{"compound": "tetragonal La2CoO4", "space_group": "I4/mmm", "system": "+2% uniaxial strain along [100]", "expt.": "unstrained La2CoO4 (Cmce): volume = 13.50 Å³/atom (diffraction)", "method": "PET-OMat-S (machine-learned potential)", "average volume per atom [Å3/atom]": 13.9}
{"compound": "ordered PbS0.5Se0.5", "space_group": "R-3m", "method": "GGA-PBE", "wavenumber of the lowest-lying optical phonon at the Brillouin zone centre (negative if imaginary) [cm⁻¹]": 54.87}